LaOsGe in P4/nmm, tetragonal | DFT-r2SCAN | net spin moment 0.0 Bohr magnetons per atom
Si: the Si(001) surface with 4 N and 2 H added, structure 4362cf | PBEsol | energy relative to the starting structure -5.21 eV
Nb3Rh2Bi2 in P4/mmm, tetragonal | r2SCAN+rVV10 | net spin moment 0.0 Bohr magnetons per atom
IrSbTe in P213 | r2SCAN+D4 | net spin moment 0.0 Bohr magnetons per atom
KZrTe2 in R-3m, (0001) surface | r2SCAN+rVV10 | workfunction 2.0 eV
TlBiO2 in P21/m, monoclinic | DD-r2SCANH with spin-orbit coupling | calculated band gap 2.3 eV
GaO(OH) (gallium oxide hydroxide) in P21/c, monoclinic | DFT-HSE06 | calculated band gap 5.2 eV [experiment: GaO(OH) (Pnma): band gap 4.9 eV (nanostructure, UV-vis absorption)]
LaSi2P2N7(010) surface in Pmn21, orthorhombic | DFT-r2SCAN | specific surface energy 1.8 J m⁻²
Bi2SiO5 (bismuth metasilicate) in Cmc21, orthorhombic | DFT-HSE06 | calculated band gap 4.0 eV
orthorhombic barium metatitanate(010) surface | r2SCAN+rVV10 | specific surface energy 1.4 J m⁻²
MoS2 grown at 1100 °C (anion share 0.8) with Nb at a doping level of 10^20.51 cm⁻³ | r2SCAN | log₁₀ of the valence-band hole concentration in cm⁻³ 20.51 | acceptor ionization energy 0.0980 eV | dopant supersaturation -0.274 eV
LiBaPd in P4/nmm, tetragonal | DFT-r2SCAN | cell volume per atom 26 Å³/atom
CsPt2Si2 in I4/mmm, tetragonal | DFT-PBE | formation energy -0.5 eV per atom
Cs2NaTbCl6 in Fm-3m, cubic | r2SCAN+rVV10 | cell volume per atom 30 Å³/atom
BeInF5 in Pnma, orthorhombic | r2SCAN+rVV10 | cell volume per atom 13 Å³/atom
KAsF6 in R-3 | DFT-HSE06 | calculated band gap 8.2 eV